At the HSE06 level, V$_{5}$W$_{3}$ (Cmmm) shows an enthalpy of formation of -0.06 eV atom⁻¹.
According to r²SCAN, a neutral Pd vacancy (site 2 of 2) in Pt5Pd3 (P4/mmm) (32-atom cell) has a D(E) averaged from about 0.4 eV below to about 0.4 eV above E$_{F}$ of 1.447 states/eV per atom.
Experimentally, SnPS3 (P21/c) has a volume of 22.66 Å³/atom (diffraction). At the rev-vdW-DF2 level, SnPS3 (R-3) shows a V/N of 24.0 A^3/atom.
According to PBEsol, the (10-10) surface of Pd5Ni (R32) (8.1 Å film) has a surface formation energy of 1.96 J m-2.
According to LDA, a neutral Li interstitial in LiTl2GaF6 (P-3m1) (30-atom cell, from the pure elements) (remark: doubtful: it includes the strain energy of another functional's geometry) has a formation energy of -0.42 eV.
According to r²SCAN, ScGaAlP$_{3}$ (C222) (remark: doubtful) has a hole effective mass (harmonic mean over directions) of 0.729 mₑ.
At the TM level, Fe$_{2}$CoNi$_{4}$ (R3m) shows a D(E) averaged from about 0.4 eV below to about 0.4 eV above E$_{F}$ of 1.076 states/eV per atom, a near-E$_{F}$ spin polarization of -60.58 % and a largest on-site spin moment of 2.533 μB.
At the HSE12 level, substitutional zirconium on the tantalum site (ZrTa) (next to 12 Cr, 3 Hf and 1 Ta) in HfTa$_{2}$Cr$_{8}$Al (P3m1) (1 in every 6 substituted) shows a D(E) averaged from about 0.4 eV below to about 0.4 eV above E$_{F}$ of 0.428 states/eV per atom.
At the r²SCAN level, substitutional copper on the zinc site (CuZn) in zinc aluminate spinel (Fd$\bar{3}$m) (1 in every 8 substituted) (remark: doubtful: the run may have ended in a false, metastable or unconverged electronic or spin state) shows a theoretical widest DOS gap near the Fermi level E$_{F}$ of 3.660 eV and a theoretical occupied-unoccupied gap of 0.000 eV.
At the BEEF-vdW level, a (10$\bar{1}$0)-oriented slab of Mg$_{6}$MnGa$_{2}$ (film thickness ~14 Å, plane indexed on the ordered lattice, In replacing the outermost Ga atoms) shows a magnetization M of 0.36 Bohr magnetons per atom.
At the PBEsol level, Cs$_{2}$SnCl$_{3}$Br (I4mm) (remark: without LO-TO splitting) shows an ω$_{max}$(Γ) of 170 cm⁻¹.
At the r²SCAN level, Mg$_{6}$IrPd$_{2}$ (P$\bar{3}$m1) shows an enthalpy of formation of -0.41 eV atom⁻¹.